Calculated properties

DFT-PBE run on BaNiAs (space group P63/mmc) finished: volume = 24.3 Å^3/atom
Tsu-Esaki tunnelling with the PBEsol/HSE06 barrier and PBEsol band mass run on MoC metal gate on 2.8 nm of HfO₂ over 0.7 nm of SiO₂ with 1 aluminum atom(s) in the capping plane and with 3 oxygen-plane and 4 contact-plane sites vacant finished: log₁₀(J_gate) = -12.1 A/cm²
Our DFT code (rVV10) run on Cu on B in MER-type silica with 0 Ge finished: magnitude of the N₂ adsorption energy = 74.1 kJ mol⁻¹, magnitude of the CO₂ adsorption energy = 54.9 kJ mol⁻¹, volumetric mass density = 1.98 g/cm^3, maximum diameter of a sphere that can diffuse through = 3.6 Å
VASP (PBEsol) run on CuGaSe₂ (dopant: Li, doping density: 10^19/cm³, growth: 950 °C at anion share 1 and Cu share 1) finished: supersaturation (μ − μ_sat) = -0.736 eV
DFT-r2SCAN run on Sr3MgAl8 (space group P4/mmm), interstitial H finished: interstitial hydrogen binding energy = 0.57 eV, V(host + one H atom) − V(host) = -6.0 Å^3, change in total magnetic moment of the cell on adding one H atom = 0.00 Bohr magnetons
Our DFT code (PBEsol) run on SiC: 4H-SiC with 3 C added, in charge state +1, structure 01253f finished: energy referenced to the starting point = -5.23 eV
r2SCAN+rVV10 run on Pt₄BaRb (space group F4̄3m, cubic) finished: volume = 20.5 Å^3/atom
DFT-r2SCAN run on CsLi2F3 (space group P4/mmm) finished: volume = 13.9 Å^3/atom
DFT-PBE run on AgY (space group Pm3̄m, cubic) finished: volume = 24.2 Å^3/atom; vs expt.: volume = 23.70 Å³/atom (diffraction)
Our DFT code (r2SCAN) run on GaAs (dopant: Zn, doping density: 10^20.55/cm³, growth: 900 °C at anion share 0.7) (remark: in holes, at the solubility limit) finished: common logarithm of the doping limit per cubic centimetre = 20.75
DFT-PBE run on Al₃Ni₂Ac (space group Cmcm, orthorhombic) finished: E_f = -0.57 eV per atom
DFT-r2SCAN run on layered CoLiO₂ (space group R3̄m, rhombohedral) finished: mass per unit volume = 5.12 g/cm^3, energy relative to the most stable decomposition products = -56 meV per atom, atomization energy per atom = 4.75 eV per atom; vs expt.: density = 5.1 g/cm³ (layered, theoretical density)